Calculated properties

Task: estimate the LDA result for Sr2SSe [R-3m].
Answer: volume 27.3 Å³ per atom

Task: estimate the SG4 result for LaO6Sc3 [R3] (remark: doubtful).
Answer: hole mass (harmonic mean over directions) 2.218 m_e

Q: What does r2SCAN give for YTa2Ga4 [I4/mmm]?
A: The formation energy is -0.47 eV per atom.

Q: What does HSE06+D3(BJ) give for P [P2/m] (+0.5% uniaxial strain along [010])?
A: The volume is 18.1 Å³ per atom.
When unstrained P (Cmce) is measured, the volume is 19.03 Å³/atom (293 K, diffraction).

Q: What does PBEsol give for CTiW [Pmn2_1]?
A: The lowest optical phonon at the zone centre (negative if imaginary) is 131.1 cm⁻¹.

Task: estimate the r2SCAN result for InNi6Ta [P-6m2].
Answer: resistivity at 300 K 38.5 μΩ cm

Task: estimate the PBEsol result for platinum ditelluride [Pnnm] (remark: without LO-TO splitting).
Answer: highest zone-center phonon frequency 164 cm⁻¹

Q: What does r2SCAN give for AlAsBGa2N3 [Pm]?
A: The density is 5.149 g/cm³, the mean distance to the nearest neighbour is 1.818 Å, the lattice constant a is 5.248 Å, the lattice constant b is 3.234 Å, the lattice constant c is 5.592 Å and the β of the conventional cell is 91.32 °.

Q: What does PET-OMat-S (machine-learned potential) give for IrSi2 [I4/mcm]?
A: The formation energy is -0.37 eV per atom.

Q: What does PBEsol give for Mo2MnVPt4 [Cmmm] (on the lattice of Ta2MnVPt4)?
A: The net magnetic moment is 0.30 μB per atom.

Q: What does PET-OMat-S (machine-learned potential) give for BaMgSb [I4/mmm]?
A: The bulk modulus is 30 GPa.

Task: estimate the PBEsol result for Co2SnY [Fm-3m].
Answer: bulk modulus 136 GPa

Q: What does r2SCAN give for LaMgPt2Sc [F222]?
A: The lattice constant a is 5.968 Å, the lattice constant b is 5.974 Å, the lattice constant c is 12.30 Å, the density is 9.059 g/cm³, the mean distance to the nearest neighbour is 2.827 Å and the mean distance from La to its 8 nearest neighbours is 3.287 Å.

Q: What does PBEsol give for Al4Ba3O9 [R-3m]?
A: The volume is 11.7 Å³ per atom.

Task: estimate the HSE06 result for 3R-silver indium oxide (under uniaxial strain of +2.4% in the [1-100] direction).
Answer: computed band gap 1.59 eV
As measured, unstrained AgInO2 (3-layer polytype, R-3m) has a band gap of 2.1 eV (powder, diffuse reflectance).

Q: What does LDA give for D022 NbAl3 [I4/mmm]?
A: The formation energy is -0.44 eV per atom.